First-principles data

Ge2Sn3Si3 (R3m, No. 160) / GFN1-xTB (tight binding) / shear modulus (Hill average): 23.45 GPa / Young's modulus (Hill average): 62.64 GPa / elastic constant C11: 94.47 GPa / elastic constant C12: 49.20 GPa / elastic constant C13: 42.40 GPa / elastic constant C33: 114.6 GPa
Ba3Zr2SnO9 (Cmmm) / rigid-ion Morse (force field) / shear modulus (Hill average): 99.75 GPa / Young's modulus (Hill average): 250.4 GPa / highest zone-centre vibration of the computed cell: 855.4 cm⁻¹
Sn2Si2Ge3C (R3m, No. 160) / PET-OMAD-S (machine-learned potential) / shear modulus (Hill average): 37.24 GPa / Young's modulus (Hill average): 95.62 GPa / elastic constant C11: 126.2 GPa / elastic constant C12: 47.51 GPa / elastic constant C13: 41.18 GPa / elastic constant C33: 153.1 GPa
Zn6Sr3SbAs5 (P31m, No. 157) / PET-OMAD-S (machine-learned potential) / shear modulus (Hill average): 30.82 GPa / Young's modulus (Hill average): 78.17 GPa / highest zone-centre vibration of the computed cell: 209.7 cm⁻¹ / energy of mixing from SrZn2Sb2 and SrZn2As2 in the P-3m1 structure: 7.446 meV/atom / Poisson's ratio (Hill average): 0.268 / longitudinal speed of sound in a polycrystal: 4.152 km/s
PtHfSe4 (C2/m, No. 12) / PET-MAD-S 1.6+D3(BJ) (machine-learned potential) / shear modulus (Hill average): 16.17 GPa / Young's modulus (Hill average): 41.37 GPa / Poisson's ratio (Hill average): 0.280
antimony tritelluride (Sb2Te3) (Pnma, No. 62) / PET-OMAD-S+D3(BJ) (machine-learned potential) / shear modulus (Hill average): 14.94 GPa / Young's modulus (Hill average): 39.53 GPa / Poisson's ratio (Hill average): 0.323 [measured: Sb2Te3 (R-3m): shear modulus 18 GPa (polycrystal, 300 K, resonant ultrasound), Young's modulus 45 GPa (polycrystal, 300 K, resonant ultrasound)]
VTiHfN3 (P3m1, No. 156) / PET-OMat-S (machine-learned potential) / shear modulus (Hill average): 137.3 GPa / Young's modulus (Hill average): 345.4 GPa / elastic constant C11: 390.5 GPa / elastic constant C12: 132.9 GPa / elastic constant C13: 171.2 GPa / elastic constant C33: 414.7 GPa
Al2In2BAs5 (Cm, No. 8) / PET-MAD-S 1.6+D3(BJ) (machine-learned potential) / shear modulus (Hill average): 39.54 GPa / Young's modulus (Hill average): 99.88 GPa
SnSiO4 (Pc, No. 7) / DFT (PBEsol) / shear modulus (Hill average): 14.00 GPa / Young's modulus (Hill average): 31.08 GPa / Poisson's ratio (Hill average): 0.110 / longitudinal speed of sound in a polycrystal: 3.077 km/s / transverse speed of sound in a polycrystal: 2.037 km/s
Mo4S3Se2Te3 (Cm, No. 8) / SevenNet-0+D3(BJ) (machine-learned potential) / shear modulus (Hill average): 15.86 GPa / Young's modulus (Hill average): 43.02 GPa
In2Ni (I4/mcm, No. 140) / PET-OMat-S (machine-learned potential) / shear modulus (Hill average): 21.14 GPa / Young's modulus (Hill average): 56.47 GPa / elastic constant C11: 105.4 GPa / elastic constant C12: 61.40 GPa / elastic constant C13: 43.62 GPa / elastic constant C33: 54.04 GPa
Hg2AsI (R3m, No. 160) / PET-MAD-S 1.6 (machine-learned potential) / shear modulus (Hill average): 7.62 GPa / Young's modulus (Hill average): 20.89 GPa / elastic constant C11: 54.24 GPa / elastic constant C12: 31.42 GPa / elastic constant C13: 10.14 GPa / elastic constant C33: 39.99 GPa
Ti4HfN5 (I4/m, No. 87) / PET-OMat-S (machine-learned potential) / shear modulus (Hill average): 146.1 GPa / Young's modulus (Hill average): 369.9 GPa / elastic constant C11: 486.1 GPa / elastic constant C12: 154.9 GPa / elastic constant C13: 141.8 GPa / elastic constant C33: 526.8 GPa [measured: Ti0.8Hf0.2N (alloy, Fm-3m): Young's modulus 447 GPa (film, Berkovich nanoindentation)]
Al2ScGaO6 (R3, No. 146) / SevenNet-0 (machine-learned potential) / shear modulus (Hill average): 94.60 GPa / Young's modulus (Hill average): 246.0 GPa / elastic constant C11: 356.9 GPa / elastic constant C12: 160.8 GPa / elastic constant C13: 121.8 GPa / elastic constant C33: 330.1 GPa
LuYS3 (R32, No. 155) / MACE-MPA-0 (machine-learned potential) / shear modulus (Hill average): 27.02 GPa / Young's modulus (Hill average): 71.76 GPa / elastic constant C11: 104.6 GPa / elastic constant C12: 59.16 GPa / elastic constant C13: 50.80 GPa / elastic constant C33: 96.37 GPa
AlInGa2Sb3As (Pm) / PET-MAD-S 1.6 (machine-learned potential) / shear modulus (Hill average): 27.23 GPa / Young's modulus (Hill average): 69.00 GPa / highest zone-centre vibration of the computed cell: 337.3 cm⁻¹ / energy of mixing from AlInGa2Sb4 and AlInGa2As4 in the Pm structure: 33.16 meV/atom
zircon thorium germanate / DFT (PBEsol) / shear modulus (Hill average): 54.67 GPa / Young's modulus (Hill average): 147.8 GPa / elastic constant C11: 290.8 GPa / elastic constant C12: 61.51 GPa / elastic constant C13: 118.1 GPa / elastic constant C33: 337.2 GPa
MoWGeSi3 (Amm2, No. 38) / SevenNet-0 (machine-learned potential) / shear modulus (Hill average): 54.94 GPa / Young's modulus (Hill average): 150.8 GPa
SnGe2SeTe2 (Cm, No. 8) / PET-OMat-S (machine-learned potential) / shear modulus (Hill average): 15.79 GPa / Young's modulus (Hill average): 40.16 GPa / Poisson's ratio (Hill average): 0.272 / longitudinal speed of sound in a polycrystal: 2.943 km/s / transverse speed of sound in a polycrystal: 1.648 km/s / elastic Debye temperature: 178.8 K
CsRbTl2Bi4O8 (C2) / MACE-MPA-0 (machine-learned potential) / shear modulus (Hill average): 5.75 GPa / Young's modulus (Hill average): 15.19 GPa / highest zone-centre vibration of the computed cell: 505.5 cm⁻¹ / energy of mixing from RbTlBi2O4 and CsTlBi2O4 in the C2 structure: -0.184 meV/atom / Poisson's ratio (Hill average): 0.321 / longitudinal speed of sound in a polycrystal: 1.850 km/s
Zr3ScN (Cmcm, No. 63) / PET-OMat-S (machine-learned potential) / shear modulus (Hill average): 52.34 GPa / Young's modulus (Hill average): 133.4 GPa / Poisson's ratio (Hill average): 0.275 / longitudinal speed of sound in a polycrystal: 5.429 km/s / transverse speed of sound in a polycrystal: 3.025 km/s / elastic Debye temperature: 373.8 K
Ga4CdMgO8 (R3m, No. 160) / MACE-MPA-0 (machine-learned potential) / shear modulus (Hill average): 55.95 GPa / Young's modulus (Hill average): 149.9 GPa / elastic constant C11: 252.0 GPa / elastic constant C12: 122.3 GPa / elastic constant C13: 99.71 GPa / elastic constant C33: 252.7 GPa
Mo2WTa2 (I4mm, No. 107) / EAM (force field) / shear modulus (Hill average): 100.2 GPa / Young's modulus (Hill average): 262.8 GPa / elastic constant C11: 347.8 GPa / elastic constant C12: 174.8 GPa / elastic constant C13: 174.1 GPa / elastic constant C33: 356.5 GPa
PbSr2BaO (P4/mmm, No. 123) / PBE+D3(BJ) (remark: doubtful) / shear modulus (Hill average): 28.24 GPa / Young's modulus (Hill average): 68.81 GPa / Poisson's ratio (Hill average): 0.218 / longitudinal speed of sound in a polycrystal: 3.632 km/s / transverse speed of sound in a polycrystal: 2.180 km/s / elastic Debye temperature: 231.2 K